[HSE12] Sn4N2TeSe (P-6m2): volume = 20.3 Å3/atom
[Stillinger-Weber (force field)] 15R-zinc sulfide, (0001) biaxial strain, ε = +1.5%: volume = 20.0 Å3/atom [experimental value: unstrained ZnS (15-layer polytype, R3m): volume 19.85 Å³/atom (diffraction)]
[PET-MAD-S 1.6 (machine-learned potential)] orthorhombic chrome carbide (Cr3C2) (Cmcm), (001) biaxial strain, ε = +2%: volume = 9.1 Å3/atom [experimental value: unstrained Cr3C2 (Pnma): volume 8.98 Å³/atom (diffraction)]
[MACE-MPA-0 (machine-learned potential)] tetragonal MgLi2SiS4 (I-42m): volume = 20.2 Å3/atom